With PET-OMat-S (machine-learned potential), we obtain for HfAgGa (space group P-6m2) a heat of formation of -0.26 eV atom⁻¹.

Calculations on SnHgAg2S2Te2 (space group No. 42) with r2SCAN yield an average volume per atom of 29.2 A^3/atom.

Calculations on CuCNO (space group No. 186) with PBEsol yield a mean clamped-ion dielectric constant of 4.267 and a direction-averaged n(0) of 2.066.

Calculations on CuSrP (space group No. 194) with PBEsol+D3(BJ) yield a N(E) within ~0.2 eV of E_F of 0.109 states/eV per atom.

With r2SCAN, we obtain for AlNO4 (space group I-4) a calculated smallest valence-to-conduction band gap at the same k-point of 7.266 eV.

With evGW0@PBEsol, we obtain for BaSr2O3 (space group Cmcm) a calculated band-gap energy of 4.34 eV.

Calculations on Al3GaP3Sb (space group No. 156) with PBEsol yield an average volume per atom of 22.3 A^3/atom.

With BLYP, we obtain for OsHfP (space group No. 189) a calculated band-gap energy of 0.00 eV. Measurements on it find a band gap of 0 eV (a metal, no gap).

With DD-r2SCANH, we obtain for Cs3SbF6 (space group R3) a calculated band-gap energy of 8.20 eV.

Calculations on Zr3YN4 (space group No. 221) with LDA yield an average volume per atom of 12.0 A^3/atom.

With r2SCAN, we obtain for Cd3PbSe2Te2 (space group No. 8) a heat of formation of -0.57 eV atom⁻¹.

Calculations on Ta2WMoP4 (space group P3m1) with LDA (remark: doubtful: it includes the strain energy of another functional's geometry) yield a heat of formation of -0.79 eV atom⁻¹.

With HSE06, we obtain for SnIn2SrO6 (space group No. 146) a heat of formation of -1.89 eV atom⁻¹.

Calculations on Y2GeS (space group No. 166) with r2SCAN yield a N(E) within ~0.2 eV of E_F of 0.199 states/eV per atom and a mean carrier speed at the Fermi energy of 4.987 10⁵ m/s.

Calculations on KBiF4 (space group I41/amd) with HSE12s (remark: without LO-TO splitting) yield an ω_max(Γ) of 423 cm^-1.

Calculations on Ti3S4Se2 (space group No. 156) with r2SCAN+D3(BJ) (remark: without LO-TO splitting) yield an ω_max(Γ) of 390 cm^-1.